Al3Au2Zn [P4/mmm]
functional: LAK
DOS near EF (about ±0.2 eV): 0.253 states/eV per atom

Hf3Mo [Immm, no. 71], on the lattice of Ti3Mo
functional: r2SCAN+SOC
DOS near EF (about ±0.2 eV): 0.967 states/eV per atom
average Fermi velocity: 4.247 10⁵ m/s

Hf2TiZrN4 [P2/m, no. 10], on the lattice of Hf2TiNbN4
functional: HSE06
DOS near EF (about ±0.2 eV): 0.308 states/eV per atom

CrSnO2 [P6_3/mmc, no. 194], +1.5% biaxial strain in the (11-20) plane
functional: r2SCAN
DOS near EF (about ±0.2 eV): 0.100 states/eV per atom
spin polarisation near the Fermi level: 5.31 %
maximum spin magnetic moment on a single atom: 2.635 μ_B
ΔE vs. the undeformed cell: 4.991 meV atom⁻¹
average in-plane normal stress (+ tensile, − compressive): 4.159 GPa

Ru3Al5 [Pmm2, no. 25]
functional: MS-B86bl
DOS near EF (about ±0.2 eV): 0.816 states/eV per atom

ScHf2N [Cmmm, no. 65], on the lattice of ScTi2N
functional: r2SCAN+SOC
DOS near EF (about ±0.2 eV): 0.665 states/eV per atom
average Fermi velocity: 3.931 10⁵ m/s

TaMoIr2 [Cmmm, no. 65]
functional: AM05
DOS near EF (about ±0.2 eV): 0.746 states/eV per atom
average Fermi velocity: 5.279 10⁵ m/s

Zn4GaSi [Pmmm]
functional: r2SCAN+SOC
DOS near EF (about ±0.2 eV): 0.295 states/eV per atom

Sr2FeO2F2 [I4/mmm]
functional: MS-B86bl
DOS near EF (about ±0.2 eV): 0.098 states/eV per atom
spin polarisation near the Fermi level: -39.43 %
maximum spin magnetic moment on a single atom: 3.302 μ_B

W2IrRu [I4/mmm, no. 139]
functional: LDA
DOS near EF (about ±0.2 eV): 0.756 states/eV per atom
average Fermi velocity: 6.199 10⁵ m/s

Sc3As2S [P-3m1], +2.4% biaxial strain in the (0001) plane
functional: LDA
DOS near EF (about ±0.2 eV): 0.338 states/eV per atom
ΔE vs. the undeformed cell: 11.59 meV atom⁻¹
average in-plane normal stress (+ tensile, − compressive): 4.081 GPa

Sc2SnN [R-3m, no. 166]
functional: r2SCAN
DOS near EF (about ±0.2 eV): 0.284 states/eV per atom
average Fermi velocity: 5.836 10⁵ m/s
direction-averaged Drude plasma frequency: 3.988 eV
bulk resistivity × MFP, directional mean: 19.55 10⁻¹⁶ Ω m²
ab-plane ρ × λ: 14.53 10⁻¹⁶ Ω m²

ZnAg3 [Pmmm, no. 47]
functional: OFR2
DOS near EF (about ±0.2 eV): 0.271 states/eV per atom
average Fermi velocity: 10.97 10⁵ m/s

V3Zn4 [P6/mmm]
functional: HISS
DOS near EF (about ±0.2 eV): 0.461 states/eV per atom

Mg5Ni [P4/mmm, no. 123]
functional: PBEsol
DOS near EF (about ±0.2 eV): 0.437 states/eV per atom

Ta5Ru [Cmmm], +4.5% uniaxial strain along [100]
functional: PBEsol
DOS near EF (about ±0.2 eV): 0.743 states/eV per atom
ΔE vs. the undeformed cell: 21.81 meV atom⁻¹
longitudinal stress in uniaxial tension (+) or compression (−): 9.841 GPa

SrPdRhGe2 [I-4m2]
functional: LDA (VWN)
DOS near EF (about ±0.2 eV): 0.691 states/eV per atom

Pd2Ni [I4/mmm, no. 139], +1% uniaxial strain along [001]
functional: BLYP
DOS near EF (about ±0.2 eV): 1.424 states/eV per atom
average Fermi velocity: 2.919 10⁵ m/s
spin polarisation near the Fermi level: -68.80 %
maximum spin magnetic moment on a single atom: 0.825 μ_B

Mo2TaW2N5 [P3m1, no. 156]
functional: PBEsol
DOS near EF (about ±0.2 eV): 0.439 states/eV per atom
G_VRH: 186.2 GPa
Young's modulus (Voigt–Reuss–Hill average): 480.1 GPa
stiffness matrix element C11: 654.6 GPa
stiffness matrix element C12: 202.3 GPa
stiffness matrix element C13: 240.4 GPa

TiTa2W3 [P4/mmm]
functional: PBEsol
DOS near EF (about ±0.2 eV): 1.027 states/eV per atom
G_VRH: 68.33 GPa
Young's modulus (Voigt–Reuss–Hill average): 187.2 GPa
stiffness matrix element C11: 348.0 GPa
stiffness matrix element C12: 185.9 GPa
stiffness matrix element C13: 187.3 GPa

Ag2CuBiO4 [P1]
functional: HSE06
DOS near EF (about ±0.2 eV): 0.192 states/eV per atom

YbMn2Sb2 [P-3m1, no. 164]
functional: r2SCAN
remark: not the ground state
DOS near EF (about ±0.2 eV): 1.109 states/eV per atom
spin polarisation near the Fermi level: -16.68 %
maximum spin magnetic moment on a single atom: 4.365 μ_B
experiment: ordered moment = 3.6 μB (for Mn, give or take 0.1, by neutron diffraction)

Ir2Rh [Immm, no. 71], on the lattice of Ir2Ni
functional: PBEsol
DOS near EF (about ±0.2 eV): 0.873 states/eV per atom
average Fermi velocity: 5.920 10⁵ m/s

Ga3AlN3As [P3m1, no. 156]
functional: WC
DOS near EF (about ±0.2 eV): 0.150 states/eV per atom

Zr4RhIn [P4/mmm, no. 123]
functional: PBEsol
DOS near EF (about ±0.2 eV): 0.776 states/eV per atom
G_VRH: 42.48 GPa
Young's modulus (Voigt–Reuss–Hill average): 114.1 GPa
stiffness matrix element C11: 178.5 GPa
stiffness matrix element C12: 91.64 GPa
stiffness matrix element C13: 106.8 GPa

Ta3In [P4/mmm]
functional: PBEsol
DOS near EF (about ±0.2 eV): 0.556 states/eV per atom
average Fermi velocity: 3.682 10⁵ m/s
G_VRH: 80.21 GPa
Young's modulus (Voigt–Reuss–Hill average): 207.8 GPa
stiffness matrix element C11: 255.1 GPa
stiffness matrix element C12: 151.8 GPa

Mo4SiC2P [P-6m2, no. 187]
functional: r2SCAN
DOS near EF (about ±0.2 eV): 0.606 states/eV per atom

YLuCuO2 [I4mm, no. 107]
functional: r2SCAN
DOS near EF (about ±0.2 eV): 0.189 states/eV per atom

Co2SnGe2 [P-3m1, no. 164]
functional: vdW-DF-C09
DOS near EF (about ±0.2 eV): 0.626 states/eV per atom

MgYScPt2 [I-4m2, no. 119], +1% biaxial strain in the (001) plane
functional: revTPSS
DOS near EF (about ±0.2 eV): 0.723 states/eV per atom

SrCuP [P-6m2, no. 187]
functional: MS-PBEl
DOS near EF (about ±0.2 eV): 0.211 states/eV per atom
average Fermi velocity: 3.302 10⁵ m/s

TiCr2 [Fd-3m], +1% uniaxial strain along [111]
functional: AM05
DOS near EF (about ±0.2 eV): 0.545 states/eV per atom